Q: What does r2SCAN give for (NH4)2NaRh(NO2)6 (Fm-3)?
A: The E_form is -0.54 eV atom⁻¹.

Q: What does r2SCAN give for Ca3ZnIn (Cmcm)?
A: The average atomic basin volume of calcium from Bader analysis is 18.3 Å^3, the average atomic basin volume of zinc from Bader analysis is 42.9 Å^3 and the average atomic basin volume of indium from Bader analysis is 51.0 Å^3.

Task: estimate the r²SCAN+rVV10 result for BiAuTe2 (R-3m).
Answer: volume per atom 38.2 A^3/atom

Task: estimate the HSE06 result for C16H12CuN4O4 (C2/c).
Answer: calculated Eg 3.50 eV

Task: estimate the r2SCAN result for cubic Laves phase HoRh2.
Answer: volume per atom 17.3 A^3/atom
In the lab, it shows a volume of 17.06 Å³/atom (diffraction).

Q: What does r²SCAN+U+rVV10 give for CsGeVI6 (C2)?
A: The E above hull is 95 meV per atom, the density ρ is 4.17 g cm⁻³ and the spin-orbit-corrected formation energy per atom is -0.699 eV atom⁻¹.

Q: What does r2SCAN give for PdPt9In2 (P4/mmm)?
A: The volume per atom is 15.8 A^3/atom.

Q: What does r2SCAN give for Ba3Ga2Ge4O14 (P321)?
A: The energy spacing of the two uppermost valence bands is 0.00 eV.